With GGA-PBEsol, we obtain for gamma-AlH3 a calculated E_gap of 3.02 eV. In the lab, AlH3 (R-3c) shows an optical gap of 3.72 eV (powder, UV-vis diffuse reflectance absorption edge). With GGA-PBEsol, we obtain for the (010) face of orthorhombic InAl2P3 (#44) (film thickness 17.8 Å) a calculated E_gap of 0.93 eV.